Calculated properties

According to r2SCAN+SOC, Mg3SnS4 (P4/mmm) has a density of states N(E) averaged over approximately E_F ± 0.2 eV of 0.018 states/eV per atom.
At the HSE12s level, orthorhombic ZrAgInAl (Pmmm, #47) shows an average volume per atom of 19.4 Å^3/atom.
At the vdW-DF3-opt1 level, Hf5S2Se6Te2 (P3m1) shows a calculated band gap of 0.00 eV.
According to PBEsol, tetragonal TaCuZn2 (P4/mmm, #123) has a ρ × λ (directional average) of 10.45 10⁻¹⁶ Ω m², an in-plane ρλ product of 8.718 10⁻¹⁶ Ω m², a ρλ product along [001] of 17.36 10⁻¹⁶ Ω m², a Poisson's ratio ν_H in the Hill approximation of 0.307, a longitudinal sound velocity v_l (polycrystalline) of 4.697 km/s and a polycrystalline shear wave velocity of 2.480 km/s.
According to LDA, cubic CdRh2 (Fd-3m, #227) has a density of states N(E) averaged over approximately E_F ± 0.2 eV of 1.207 states/eV per atom.
At the PBEsol level, Zn4S2SeTe (Pm) (+0.8% uniaxial strain along [100]) shows an average volume per atom of 22.1 Å^3/atom.
According to r²SCAN, orthorhombic TaTiCN (Imm2, #44) has an average volume per atom of 10.7 Å^3/atom.
At the HSE06 level, tetragonal Ca3Zn2Ga (P4/mmm, #123) (-0.5% isotropic strain within the (100) plane) shows a lowest optical phonon frequency at Γ (imaginary shown as negative) of 80.91 1/cm.
At the HSE06 level, L12-ordered Ni3Co shows a net magnetization of 1.04 Bohr magnetons per atom. In experiments on Ni3Co (alloy, Fm-3m), the saturation moment per atom is 0.9625 μB (magnetic induction).
According to PBEsol, rhombohedral V4Cr (R-3m, #166) (applied [11-20]–[0001] shear of +1.5%) has a density of states N(E) averaged over approximately E_F ± 0.2 eV of 1.368 states/eV per atom, an E(ε) − E(0) of 0.754 meV atom⁻¹ and a shearing stress (τ) of 1.195 GPa.
At the PET-MAD-S 1.6 (machine-learned potential) level, HfScRh2Cu2Si4 (C222) shows an average volume per atom of 14.7 Å^3/atom.
According to LC-ωPBE, rhombohedral CaMnSi2O6 (R-3, #148) has a largest atomic spin magnetic moment of 4.494 μB.